DFT results

Formula; Symmetry; Case; Functional; Result; experimental value
distrontium stannate; Cmce, #64; -2% biaxial strain in the (100) plane; HSE; "calculated smallest direct gap 5.043 eV; strain energy Es 9.704 meV per atom; mean in-plane stress (negative in compression) -5.395 GPa"; unstrained Sr2SnO4 (Cmce): optical gap 4.6 eV (roughly, at an unstated temperature, by optical absorption)
ordered InAs0.8Sb0.2; I-4m2, #119; -; PET-OMAD-S (machine-learned potential); "G_VRH 23.22 GPa; VRH Young's modulus 60.18 GPa; stiffness matrix element C11 85.16 GPa; stiffness matrix element C12 22.68 GPa; stiffness matrix element C13 39.62 GPa; stiffness matrix element C33 68.64 GPa"; -
MoNbTa2; F-43m, #216; -; GGA-PBEsol; "λ 0.640; mean free path le of conduction electrons at room temperature 5.619 nm"; -
Ge2NbSb2Zr; P4mm, #99; -2% biaxial strain in the (001) plane; LDA; mean atomic volume 19 Å3/atom; -
Al4InP4Sb; I-4, #82; -; HISS; "direction-averaged hole mass mh (harmonic mean) 0.321 m₀; G_VRH 47.21 GPa; VRH Young's modulus 119.2 GPa; stiffness matrix element C11 136.6 GPa; stiffness matrix element C12 51.50 GPa; stiffness matrix element C13 62.10 GPa"; -
BiRbSeTe; R3m, #160; -; r²SCAN; "ρ 5.840 g/cm3; average nearest-neighbor distance 3.150 angstrom; lattice parameter a 4.453 angstrom; cell length c 24.88 angstrom; mean distance between the selenium site and the 3 closest atoms 3.015 angstrom"; -
AgCdCuS4Si; I-4, #82; -; MACE-MPA-0 (machine-learned potential); "stiffness matrix element C44 25.32 GPa; Hill-averaged Poisson ratio 0.353; polycrystalline longitudinal sound velocity 4.489 km/s; polycrystalline transverse sound velocity 2.140 km/s; Debye temperature from elastic wave velocities 259.1 K"; -
Ca2VAsO7; Cm; +1% uniaxial strain along [100]; r²SCAN; mean atomic volume 15 Å3/atom; -
Ba2CdIn; Fm-3m, #225; -; r²SCAN; mean atomic volume 38 Å3/atom; -
Al2RuY; Cmcm, #63; on the lattice of YCoAl2; r²SCAN; wavenumber of the lowest-lying optical phonon at the Brillouin zone centre (negative if imaginary) 78.40 cm^-1; -
CdIrSr2; Cm, #8; -; MACE-MPA-0 (machine-learned potential); formation energy from the elements -0.2 eV atom⁻¹; -
Hf2PtTe6; P-3m1, #164; -; HSE06+D3(BJ); mean atomic volume 27 Å3/atom; -
Mg3S3Se2Zn2; R3m, #160; at 2 GPa; CHGNet 0.3.0 (machine-learned potential); mean atomic volume 23 Å3/atom; -
InLaOY2; P4/mmm, #123; on the lattice of Y2ScInO; r²SCAN; "phonon-limited in-plane resistivity ρab at room temperature 27.76 μΩ cm; λ 0.438; mean free path le of conduction electrons at room temperature 5.590 nm"; -
CdNaTe2Tl; C2/m, #12; -; optB88-vdW; mean atomic volume 34 Å3/atom; -
zinc-blende BeSe; F-43m; +3% shear strain between [001] and [110]; r²SCAN; "average nearest-neighbor distance 2.219 angstrom; d_min(Be–first shell) 2.219 angstrom; longest Be–neighbour distance in the first coordination sphere 2.257 angstrom"; -
Ba2SrMgS4; P2/m; -; DD-r²SCANH; calculated smallest direct gap 3.801 eV; -
Mg2PbSnTe4; Pmm2, #25; -; r²SCAN; direction-averaged hole mass mh (harmonic mean) 0.236 m₀; -
CSe; Pnma, #62; -; rVV10; calculated smallest direct gap 2.106 eV; -
Ru2ScZr; P4/mmm, #123; -; HSE; calculated E_gap 0.0 eV; -
NiPt2Ru3; P4/mmm, #123; -; GGA-PBEsol; electronic density of states near the Fermi level (within about 0.2 eV) 1.309 states/eV per atom; -
MoPtZr2; Fm-3m, #225; -; LDA; formation energy from the elements -0.6 eV atom⁻¹; -
NiRh2W; I4/mmm, #139; -; PET-OMat-S (machine-learned potential); formation energy from the elements -0.2 eV atom⁻¹; -
Ag8HfMg2Ti; Immm, #71; -; PET-OMAD-S (machine-learned potential); "polycrystalline transverse sound velocity 1.914 km/s; Debye temperature from elastic wave velocities 248.6 K"; -